DFT results

| Formula | Space group | System | Theory | V/N [Å³ per atom] | experiment |
|---|---|---|---|---|---|
| BaSiZn | P6₃/mmc | - | PBEsol+U | 25.9 | volume 26.90 Å³/atom (diffraction) |
| B2 YZn | - | at a pressure of 2 GPa | DFT (PBEsol) | 21.2 | YZn (Pm-3m) at ambient pressure: volume 22.90 Å³/atom (diffraction) |
| beta-W | - | ε_biax = +1.2% in the (110) plane | r2SCAN meta-GGA | 16.3 | unstrained W (Pm-3n): volume 16.42 Å³/atom (diffraction) |
| CuY | P6₃/mmc | - | MACE-MPA-0 (machine-learned potential) | 23.1 | - |
| GeO₄Zr | Cmmm | ε_biax = -2.25% in the (010) plane | r2SCAN meta-GGA | 10.7 | unstrained GeO4Zr (I41/a): volume 10.41 Å³/atom (diffraction) |
| BaGaZn | Imm2 | - | HSE03+SOC | 27.0 | - |
| NiS₂ | P3̄m1 | - | rVV10 | 16.2 | NiS2 (Pa-3): volume 15.33 Å³/atom (diffraction) |
| Bi₂O₆PbSn | R3 | - | MACE-MPA-0+D3(BJ) (machine-learned potential) | 15.8 | - |
| IrBiSe | P213 | - | HSE06 hybrid DFT | 20.9 | - |
| InLiPdTi | F4̄3m | - | BEEF-vdW | 16.4 | - |
| ZnV2O6 | Amm2 | - | r2SCAN+D3(BJ)-ATM | 14.7 | ZnV2O6 (C2): volume 11.07 Å³/atom (diffraction) |
| Ca₃Rh₆SrZn₂ | R3m | - | DFT (PBEsol) | 17.6 | - |
| ordered AlAs₀.₅Sb₀.₅ | P3m1 | at a pressure of 1.5 GPa | SCAN | 25.4 | - |
| Sb₃YZn₃ | P6₃/mmc | - | r2SCAN+rVV10 | 25.8 | - |
| HfSe₆Sn₂ | R3̄ | - | BEEF-vdW | 29.5 | - |
| AgF₆K | R3̄m | at a pressure of 3 GPa | r2SCAN meta-GGA | 13.5 | - |
| chalcopyrite GeN₂Zn | - | - | r2SCAN meta-GGA | 11.4 | GeN2Zn (Pna21): volume 11.40 Å³/atom (diffraction) |
| AlCTaZr | P6₃mc | - | DFT (PBEsol) | 15.4 | - |
| Co3Si | Pm-3m | - | HSE06 hybrid DFT | 11.5 | - |
| Mg₂PbSSe₂ | C2/m | - | PBE0+SOC | 22.3 | - |
| InGa4Sb5 | R3m | +1.2% biaxial strain in the (0001) plane | DFT (PBEsol) | 30.2 | - |
| MoO₄Sr | Cmcm | - | DFT-LDA | 15.4 | MoO4Sr (I41/a): volume 14.64 Å³/atom (298 K, diffraction) |
| Ag₃BiO₆Tl₂ | C2/m | - | r2SCAN meta-GGA | 16.9 | - |
| Cr2Mn3Al | P4/mmm | at 5 GPa | PET-OMat-S (machine-learned potential) | 11.2 | - |